Calculated properties

Calculations on Ag3C6KRb2 in C2/m with TM yield a volume of 25.0 Å³/atom. With PET-OMat-S (machine-learned potential), we obtain for MnP-type nickel monosilicide in Pnma a volume of 12.1 Å³/atom. In experiments on it, the volume is 12.10 Å³/atom (diffraction). With r2SCAN, we obtain for ZrV4Ru5 in P4/mmm a volume of 14.2 Å³/atom. With r²SCAN+D3(BJ), we obtain for Br4C3Cl2Y6 in P-1 a volume of 23.1 Å³/atom. Calculations on CdMgTe5Zn3 in Imm2 with PET-MAD-S 1.6 (machine-learned potential) yield a volume of 30.8 Å³/atom. With HSE06, we obtain for Ag3KS3SeZr in R3m a volume of 28.2 Å³/atom. With PBEsol, we obtain for O'3-NaNiO2 in C2/m a volume of 9.8 Å³/atom. Measurements on NaNiO2 (C2/m) find a volume of 9.98 Å³/atom (diffraction). With PET-OMat-S (machine-learned potential), we obtain for K2SrZn2S4 in C2/m a volume of 26.4 Å³/atom. With SG4, we obtain for Ba2Y2Te3SeH2 in Fmmm a volume of 28.8 Å³/atom. Calculations on HfZrCTe in P-3m1 with PBEsol yield a volume of 17.3 Å³/atom. With PET-OMat-S (machine-learned potential), we obtain for GeRu2 in Pnma a volume of 14.0 Å³/atom. With MACE-MPA-0 (machine-learned potential), we obtain for BaCa2Mg2Sn2 in R-3m a volume of 31.5 Å³/atom.